First-principles data

| Crystal | Symmetry | Case | Theory | Result | expt. |
|---|---|---|---|---|---|
| hexagonal La2O2S | - | - | HSE06 | optical dielectric constant 4.61; wavenumber of the softest optical phonon 105 1/cm; highest vibrational frequency 532 1/cm | electronic permittivity 4.67 |
| Cs2PoSeS | Imm2, no. 44 | - | HSE06 | calculated minimum direct band gap 1.26 eV; calculated band gap in the presence of spin-orbit coupling 1.53 eV | - |
| Ba-Ir compound BaIr2 | Fd-3m, no. 227 | - | r²SCAN+rVV10 | ρ_calc 14.40 g/cm3; formation energy ΔE_cp relative to the most competing phases 186 meV atom⁻¹; cohesive energy 5.92 eV atom⁻¹; DOS at the Fermi level 0.71 per eV per atom | - |
| ZrSiTe | P4/nmm, no. 129 | wavelength: 633, thickness: 10 | PBEsol | b* -2; C* (CIE L*C*h) 2; solar absorptance of a flat surface 49 %; daylight transmittance at a film thickness of 10 nm 24 %; width of the energy window where the principal components of Re ε differ in sign 0.00 eV; reflectance difference between polarizations at 633 nm 5 points | - |
| bismuth nickel sulfide (Bi2Ni8S5) | P1, no. 1 | - | a learned potential, which relaxed it where DFT didn't | equilibrium volume predicted by a machine-learned interatomic potential 15.62 Å^3/atom; formation energy E_f from a purely MLIP-based relaxation -0.306 eV atom⁻¹; distance to the convex hull for the structure optimised solely with a machine-learnt potential 72 meV atom⁻¹ | - |
| sodium tantalum oxide (Na3TaO4) | C2/c, no. 15 | - | r²SCAN+rVV10 | ρ_calc 5.52 g/cm3; formation energy ΔE_cp relative to the most competing phases -103 meV atom⁻¹; cohesive energy 5.44 eV atom⁻¹ | - |
| Ge2P | F-43m, no. 216 | - | PBEsol, Reuss's bound at 300 K | Reuss lower bound on the bulk modulus at room temperature from GGA-PBEsol 53.1 GPa | - |
| Mg3BN3 | P63/mmc | - | HSE06 | formation energy per atom -0.90 eV atom⁻¹ | - |
| orthorhombic SrH2 | - | - | r2SCAN | electronic part of the relative permittivity at the r²SCAN level 3.80 | - |
| Mn-Co-Al compound MnCoAl2 | P4/mmm, no. 123 | - | phonons alone in PBEsol, with the spins held in order, at 300 K | phonon-limited electrical resistivity at room temperature 9.86 μΩ cm; electronic mean free path ℓ (300 K, phonon scattering only) 24.6 nm | - |
| scandium hafnium silicide (ScHf3Si4) | Pm, no. 6 | - | r²SCAN+rVV10 | ρ_calc 8.45 g/cm3; formation energy ΔE_cp relative to the most competing phases 14 meV atom⁻¹; cohesive energy 6.31 eV atom⁻¹; DOS at the Fermi level 0.40 per eV per atom | - |
| silver copper tantalum sulfide (Ag2CuTaS4) | P-42m, no. 111 | - | r2SCAN | mean refractive index change per unit pressure 36.06 10⁻³ per GPa; maximum stress-optic coefficient 81.2 per TPa; maximum acousto-optical figure of merit n⁶p²/(ρv³) for longitudinal sound waves 82.49 10⁻¹⁵ s³/kg | - |
| Rb2SnBr2Cl2 | I4/mmm, no. 139 | - | r²SCAN+rVV10 | static dielectric constant κ 27.0 | - |
| magnesium palladium tin boride (MgPd6SnB) | F-43m, no. 216 | - | r2SCAN | net magnetic moment μ 0.00 μ_B/atom | - |
| Li-Cu-In compound LiCu4In | F-43m, no. 216 | - | r2SCAN | net magnetic moment μ 0.00 μ_B/atom | - |
| barium cerium chloride (BaCeCl6) | R-3, no. 148 | - | r2SCAN | electronic part of the relative permittivity at the r²SCAN level 3.11 | - |
| sodium beryllium fluoride (Na2BeF4) | Pnma, no. 62 | - | r²SCAN+rVV10 | mean atomic volume 11.5 Å^3/atom | volume 12.49 Å³/atom (diffraction) |
| Zr-Sn compound Zr7Sn | I4/mmm, no. 139 | - | LDA | net magnetic moment μ 0.00 μ_B/atom | - |
| Mg-Pd-Sn compound MgPd2Sn2 | P-4m2, no. 115 | wavelength: 633, thickness: 10 | PBEsol, from the optical spectrum | ω_p,intra 6.17 eV | - |
| KGe3TaO9 | P-6c2, no. 188 | - | r2SCAN | ρ_calc 4.47 g/cm3; formation energy ΔE_cp relative to the most competing phases 12 meV atom⁻¹; cohesive energy 5.49 eV atom⁻¹ | - |
| copper scandium sulfide (CuScS2) | P3m1, no. 156 | - | r2SCAN | electron effective mass m* 0.86 m0 | - |
| o-P2O5 | - | - | DD-r²SCANH | DD-r²SCANH direct–fundamental gap difference E_g,dir − E_g 0.00 eV | - |
| Li2MgB2 | P-6m2 | - | linear response in r²SCAN | total EPC strength 0.45 | - |
| Li-Tl compound Li2Tl | Cmcm, no. 63 | - | r2SCAN | highest Γ-point phonon frequency without LO–TO splitting 347 1/cm; wavenumber of the softest optical phonon 34 1/cm; root mean square phonon frequency ω_rms 227 1/cm | - |